DFT-PBEsol run on AlPtV (F-43m) finished: volume = 16.5 Å3/atom
DFT (r2SCAN) run on PdPtFe2 (P4/mmm), (001) biaxial strain, ε = +2.4% finished: electronic density of states near the Fermi level (within about 0.2 eV) = 0.682 states/eV per atom, ⟨vF⟩ = 4.184 10⁵ m/s, near-EF spin polarization = -67.12 %, largest single-site spin moment (m_max) = 3.327 μ_B, strain energy Es = 13.61 meV atom⁻¹, direction-averaged in-plane stress σip (positive for tension) = 6.130 GPa
SevenNet-0 (machine-learned potential) run on NiRuSc2 (P4/mmm) finished: VRH shear modulus G = 21.60 GPa, Young's modulus (Voigt–Reuss–Hill average) = 61.18 GPa, elastic constant C11 = 161.4 GPa, elastic constant C12 = 90.21 GPa, elastic constant C13 = 107.0 GPa, elastic constant C33 = 169.1 GPa
hybrid DFT (HSE06) run on Zn3ScY2 (P4/mmm) finished: ΔHf = -0.39 eV atom⁻¹
hybrid DFT (HSE06) run on Sr2CuZnO4 (P4/mmm), +1% biaxial strain in the (001) plane finished: volume = 16.3 Å3/atom
PET-MAD-S 1.6 (machine-learned potential) run on ordered Sn0.375Ge0.625 (R3m) (remark: metallic, and in good metals electrons carry most of the heat; the lattice part leaves out scattering by electrons, so may be too high) finished: lattice thermal conductivity (κxx + κyy + κzz)/3 at 300 K = 9.553 W/mK, basal-plane (⊥ c) lattice thermal conductivity at T = 300 K = 11.39 W/mK, lattice thermal conductivity κL along c at 300 K = 5.878 W/mK, orientation-averaged phonon thermal conductivity at 300 K for isotopically pure material = 10.13 W/mK
DFT-PBEsol run on PbSnMg2S2Se2 (Cm) (remark: without LO-TO splitting) finished: highest-frequency Γ mode without LO–TO splitting = 273 1/cm
DFT (r2SCAN) run on FeB-type TiSi (Pnma), (100) biaxial strain, ε = -0.8% finished: a = 6.548 angstrom, cell parameter along the b axis = 3.606 angstrom, unit-cell edge length c = 4.948 angstrom, theoretical density = 4.319 g cm⁻³, avg. NN distance rNN = 2.462 angstrom, shortest bond length from Si to its first coordination sphere = 2.378 angstrom; vs experiment: TiSi (Pnma): a = 6.55, b = 3.64, c = 4.99 Å (published cell of synthetic TiSi, on the paper's own axes); unstrained TiSi (Pnma): density 4.21 g/cm³ (X-ray)